{"compound": "LaCd2", "space_group": "P6/mmm", "method": "r²SCAN", "ρ(300 K) [μΩ cm]": 54.7}
{"compound": "La2PtCuGe2", "space_group": "P-6m2, no. 187", "method": "PBEsol", "ρ(300 K) [μΩ cm]": 107.7}
{"compound": "YRu2P2", "space_group": "I4/mmm, no. 139", "method": "PBEsol", "ρ(300 K) [μΩ cm]": 17.7}
{"compound": "SrRuIrAs2", "space_group": "I-4m2, no. 119", "method": "PBEsol", "ρ(300 K) [μΩ cm]": 55.4}
{"compound": "TiMo5Sb2", "space_group": "P-4m2", "system": "on the lattice of TiV5Sb2", "method": "PBEsol", "ρ(300 K) [μΩ cm]": 14.1}
{"compound": "Hf4SiP", "space_group": "I422, no. 97", "method": "PBEsol", "ρ(300 K) [μΩ cm]": 18.7}
{"compound": "TiW2CN2", "space_group": "Cm, no. 8", "method": "PBEsol", "remark": "doubtful", "ρ(300 K) [μΩ cm]": 23.2}
{"compound": "WV3C4", "space_group": "P-6m2", "system": "on the lattice of WMo3C4", "method": "r²SCAN", "remark": "doubtful", "ρ(300 K) [μΩ cm]": 113.7}
{"compound": "CoNi2CuAl4", "space_group": "Pmmm", "method": "PBEsol", "ρ(300 K) [μΩ cm]": 10.5}
{"compound": "Y2Pd2Ge", "space_group": "Immm", "method": "r²SCAN", "ρ(300 K) [μΩ cm]": 57.0}
{"compound": "HfRhPdZn", "space_group": "I-4m2, no. 119", "system": "in the unit cell of HfRhNiZn", "method": "r²SCAN", "ρ(300 K) [μΩ cm]": 9.5}
{"compound": "Nb2TiAu2", "space_group": "I4/mmm", "system": "on the lattice of Nb2VAu2", "method": "r²SCAN", "ρ(300 K) [μΩ cm]": 37.9}
{"compound": "AuCuZn4", "space_group": "C2/m, no. 12", "method": "PBEsol", "ρ(300 K) [μΩ cm]": 5.9}
{"compound": "Hf2InC", "space_group": "R3m", "method": "r²SCAN", "ρ(300 K) [μΩ cm]": 12.5, "experiment": "Hf2InC (P63/mmc): resistivity 20 μΩ cm (polycrystal, 295 K)"}
{"compound": "Zr5VC2N4", "space_group": "P-6m2, no. 187", "method": "PBEsol", "ρ(300 K) [μΩ cm]": 35.0}
{"compound": "MgPtCu4", "space_group": "F-43m, no. 216", "method": "r²SCAN", "ρ(300 K) [μΩ cm]": 10.2}
{"compound": "RuPtGa2", "space_group": "Fm-3m, no. 225", "method": "r²SCAN", "ρ(300 K) [μΩ cm]": 14.4}
{"compound": "CaAl2SiSn", "space_group": "P3m1, no. 156", "system": "in the unit cell of SrAl2SiSn", "method": "PBEsol", "ρ(300 K) [μΩ cm]": 68.2}
{"compound": "Nb3AlC2", "space_group": "P63/mmc", "method": "r²SCAN", "ρ(300 K) [μΩ cm]": 58.8}
{"compound": "HfW2ZrSi4", "space_group": "Pm, no. 6", "method": "PBEsol", "remark": "doubtful", "ρ(300 K) [μΩ cm]": 52.0}
{"compound": "RhIn2", "space_group": "Fm-3m, no. 225", "method": "PBEsol", "ρ(300 K) [μΩ cm]": 7.5}
{"compound": "BaIrRhC2", "space_group": "I-4m2, no. 119", "system": "in the unit cell of BaIrRhB2", "method": "PBEsol", "ρ(300 K) [μΩ cm]": 105.2}
{"compound": "CaRuCoAs2", "space_group": "I-4m2, no. 119", "method": "r²SCAN", "ρ(300 K) [μΩ cm]": 48.5}
{"compound": "LuZr4", "space_group": "I4/m, no. 87", "system": "in the unit cell of ScZr4", "method": "PBEsol", "ρ(300 K) [μΩ cm]": 50.5}
{"compound": "MnP-type WP", "space_group": "Pnma", "method": "r²SCAN", "ρ(300 K) [μΩ cm]": 38.9, "experiment": "resistivity 40 μΩ cm (orthorhombic MnP-type (B31), single crystal, 295 K, four-probe resistivity)"}
{"compound": "HfGa2Al", "space_group": "I4/mmm, no. 139", "system": "in the unit cell of TaGa2Al", "method": "PBEsol", "ρ(300 K) [μΩ cm]": 9.6}
{"compound": "Pd5InAs", "space_group": "P4/mmm, no. 123", "method": "PBEsol", "ρ(300 K) [μΩ cm]": 11.5}
{"compound": "Hf2CSe", "space_group": "R-3m, no. 166", "method": "PBEsol", "ρ(300 K) [μΩ cm]": 34.0}
{"compound": "TiNbMo", "space_group": "Imma, no. 74", "method": "r²SCAN", "ρ(300 K) [μΩ cm]": 25.8}
{"compound": "V2CO", "space_group": "R3m", "method": "r²SCAN", "remark": "doubtful", "ρ(300 K) [μΩ cm]": 66.9}
{"compound": "MgY2S3", "space_group": "P-3m1, no. 164", "method": "r²SCAN", "ρ(300 K) [μΩ cm]": 57.4}
{"compound": "D019 MoIr3", "method": "r²SCAN", "ρ(300 K) [μΩ cm]": 14.9}